DFT results

Within DFT (PBEsol), Ta5Ti2 (I4/mmm) is found to have a volume of 17.3 Å³/atom.
Within MACE-MPA-0 (machine-learned potential), Cu2GeTe3 (Cm) (Cm order) is found to have a bulk modulus of 42 GPa.
Ga2Mn3Si (Cmmm) (on the lattice of Mn3Al2Si) was studied in r2SCAN meta-GGA, where its net moment equals 1.29 μB/atom.
MgPb3S4 (C2/m) was studied in HSE06 hybrid DFT, where its volume equals 24.4 Å³/atom.
Co5Ge3 (Cmmm) (-1.2% biaxial strain in the (010) plane) was studied in DFT (PBEsol), where its volume equals 11.1 Å³/atom.
Within DFT (PBEsol), Hg3Pb3S2Se4 (P-3m1) is found to have a volume of 24.6 Å³/atom.
Within LAK, V2TaGe2 (P4/mbm) (+2% uniaxial strain along [100]) is found to have a volume of 15.3 Å³/atom.
Within HSE06+D3, C6H8FNTe2 (P4_1) is found to have a calculated smallest direct gap of 2.672 eV.
Within AM05, AlGa6Mg (P4/mmm) (at 5 GPa) is found to have a calculated band gap of 0.00 eV.
AtIBr2 (Cmc2_1) (at 4 GPa) was studied in rVV10, where its lattice constant a equals 6.717 Å, its lattice constant b equals 8.892 Å, its lattice constant c equals 8.816 Å, its density equals 6.265 g/cm³, its mean distance to the nearest neighbour equals 2.845 Å and its shortest distance from At to its first shell of neighbours equals 2.732 Å.
Experiment gives Sb2S3 (Pnma) a volume of 24.36 Å³/atom (diffraction). stibnite Sb2S3 was studied in r2SCAN+D3(BJ), where its volume equals 24.5 Å³/atom.
Within EAM (force field), B2 W0.5Mo0.5 (-1% biaxial strain in the (001) plane) (remark: without LO-TO splitting) is found to have a top optical phonon of 204 cm-1.